According to r²SCAN, LaFe6Pd2InSb24 (R-3) has an atomic volume of 23.0 Å^3/atom.
At the r²SCAN level, BaHg2As2 (I41/amd) shows an atomic volume of 32.8 Å^3/atom.
At the vdW-DF-cx level, 1T-iridium ditelluride shows an atomic volume of 24.0 Å^3/atom. Experiment gives IrTe2 (C2) a volume of 23.77 Å³/atom (100 K, diffraction).
According to rev-vdW-DF2, orthorhombic NNa$_2$ (Cmm2, #35) has an atomic volume of 27.1 Å^3/atom.
According to r2SCANh, orthorhombic F$_3$NaOTi (Cmc2$_1$, #36) has an atomic volume of 13.2 Å^3/atom.
According to HSE, Ag3PSe4 (Pmn21) has an atomic volume of 25.3 Å^3/atom.
According to r2SCAN+U, natrotantite (Na$_2$O$_{11}$Ta$_4$) (non-spin-polarized) has an atomic volume of 12.0 Å^3/atom. Experimentally, Na2O11Ta4 (R-3c) has a volume of 11.92 Å³/atom (293 K, diffraction).
At the r²SCAN level, monoclinic AgB$_2$Ba$_2$NaO$_6$ (P2$_1$/c, #14) shows an atomic volume of 15.2 Å^3/atom.
At the r²SCAN level, orthorhombic Ir$_2$Li$_2$NiZn (Amm2, #38) shows an atomic volume of 12.6 Å^3/atom.
According to HSEsol, PbLa2Se4 (I-42d) has an atomic volume of 26.2 Å^3/atom.
According to r2SCAN+D4, trigonal C$_3$Cl$_2$Nb$_4$ (P$\bar{3}$m1, #164) has an atomic volume of 14.0 Å^3/atom.
According to r²SCAN, ZrTi (Amm2) has an atomic volume of 20.4 Å^3/atom.
According to r2SCAN+rVV10, NbSe2I2 (C2/m) has an atomic volume of 30.4 Å^3/atom.
According to r2SCAN+rVV10, trigonal BaSe$_2$Sn$_2$Te (P$\bar{3}$m1, #164) has an atomic volume of 31.6 Å^3/atom.
At the r2SCAN+rVV10 level, orthorhombic AsLaSe (Pnma, #62) shows an atomic volume of 25.7 Å^3/atom.
At the r²SCAN level, orthorhombic Ga$_8$Ir$_4$Si (Cmce, #64) shows an atomic volume of 15.6 Å^3/atom.